First-principles data

- MgTiO3 (C2/m): WC (remark: doubtful) electron effective mass 5.21 m0
- PtPdSi2(100) surface (Pmn21), 3.6 Å film: PBEsol work function φ 4.94 eV
- Li2FeCoO4 (C2/m), (010) surface, 4.2 Å film: PBEsol surface energy per unit area 1.63 J/m2
- WMoS2Se2 (P-6m2), Mo-site Bi (Bi_{Mo}), 1 in 4: LDA calculated widest band gap in the vicinity of the Fermi level 0.363 eV, calculated gap between the highest occupied and lowest unoccupied levels 0.000 eV [measured: WMoS2Se2 (alloy, P63/mmc): optical gap 1.74 eV (nanostructure, UV-Vis absorbance)]